formula & space group & system & experiment & theory & remark & result \\
\hline
InSe & P6_3mc & - & InSe (phase not stated): density 5560 kg/m³, or 5.56 g/cm³ & DFT (PBEsol) & - & ρ 5.227 g/cm^3; average nearest-neighbor distance 2.745 angstrom; length of lattice vector a 4.104 angstrom; lattice parameter c 8.442 angstrom; closest interatomic contact involving indium 2.745 angstrom \\
TaWCo6 & P4/mmm & - & - & rSCAN & - & theoretical energy gap 0.00 eV \\
GaNbS4 & P2/m & - & - & PET-OMAD-S+D3(BJ) (machine-learned potential) & - & Voigt–Reuss–Hill shear modulus 30.37 GPa; modulus of elasticity (Hill average) 75.98 GPa \\
InF3 & P-3m1 & on the lattice of LuF3 & unstrained InF3 (R-3c): band gap 8.2 eV & DFT (r2SCAN) & - & theoretical energy gap 3.61 eV \\
KBiO2 & R-3m & - & - & MACE-MPA-0 (machine-learned potential) & - & frequency of the lowest Γ-point optical mode (negative values denote imaginary frequencies) -74.96 cm-1 \\
CaHfPd10 & P6/mmm & - & - & vdW-DF2 & - & density of electronic states g(E) within roughly 0.4 eV on either side of the Fermi level 0.719 states/eV per atom \\
ordered MgSe0.8Te0.2 & I-4m2 & - & - & DFT (PBE) & - & hole conductivity effective mass (directional harmonic mean) 0.742 m_0 \\
CaMgZnN2 & P2/c & - & CaMgZnN2 (alloy, P-3m1): band gap 2.45 eV (300 K, band-to-band photoluminescence peak) & DFT (PBE) & - & theoretical min. direct gap 1.274 eV \\
ReMoSSe3 & P3m1 & - & - & DFT (LDA) & - & formation energy per atom -0.52 eV atom⁻¹ \\
Ta2NbC3 & P-6m2 & -3% uniaxial strain along [0001] & - & WC & - & theoretical energy gap 0.00 eV \\
YAl2BN4 & P3m1 & - & - & DFT (PBE) & - & electron band mass 0.37 m_0 \\
ordered Ta0.5Nb0.5As & Pm & - & - & DFT (PBEsol) & - & average volume per atom 19.6 Å³ per atom \\
RbLuAsI & R3m & at 2 GPa & - & SCAN & - & average volume per atom 31.9 Å³ per atom \\
Li2HOI & Pnma & - & - & PBE+D3(BJ) & doubtful: it includes the strain energy of another functional's geometry & formation energy per atom -1.57 eV atom⁻¹ \\
YScN2 & Imma & - & - & PET-OMat-S (machine-learned potential) & - & average volume per atom 13.2 Å³ per atom \\
GeSi3C3Sn & P3m1 & at 3 GPa & - & r2SCAN+rVV10 & - & average volume per atom 13.6 Å³ per atom \\
Cs3ZnCl5 & I4/mcm & +1% uniaxial strain along [100] & unstrained Cs3ZnCl5 (I4/mcm): volume 34.39 Å³/atom (292 K, diffraction) & DFT (PBEsol) & - & average volume per atom 33.4 Å³ per atom \\
Li2OsFeN6 & R-3 & at 16 GPa & - & r2SCAN+rVV10 & - & density of electronic states g(E) within roughly 0.2 eV on either side of the Fermi level 0.554 states/eV per atom; maximum atom-resolved spin moment 0.000 Bohr magnetons \\
ordered Ga0.5Al0.5N & P3m1 & -1% biaxial strain in the (11-20) plane & - & GW (G0W0 from PBE) & - & theoretical min. direct gap 4.391 eV \\
L12 YAl3 & Pm-3m & - & - & MACE-MPA-0 (machine-learned potential) & - & Voigt–Reuss–Hill shear modulus 60.49 GPa; modulus of elasticity (Hill average) 142.5 GPa; single-crystal elastic constant C11 139.4 GPa; single-crystal elastic constant C12 40.84 GPa; single-crystal elastic constant C44 69.37 GPa; Poisson's ratio (Hill) 0.178 \\
Mo4Ag & I4/mmm & - & - & SevenNet-l3i5 (machine-learned potential) & without LO-TO splitting & highest optical phonon frequency at Γ 207 cm-1 \\
Cu2ScGaO4 & P-31m & - & - & DFT (PBEsol) & - & theoretical energy gap 1.41 eV \\
wurtzite AlAs & P6_3mc & on the lattice of GaAs & - & DFT (PBE) & - & frequency of the lowest Γ-point optical mode (negative values denote imaginary frequencies) 72.29 cm-1 \\
anti-Ruddlesden-Popper Ca4P2O & - & - & - & PET-OMAD-S (machine-learned potential) & - & bulk modulus K 64 GPa \\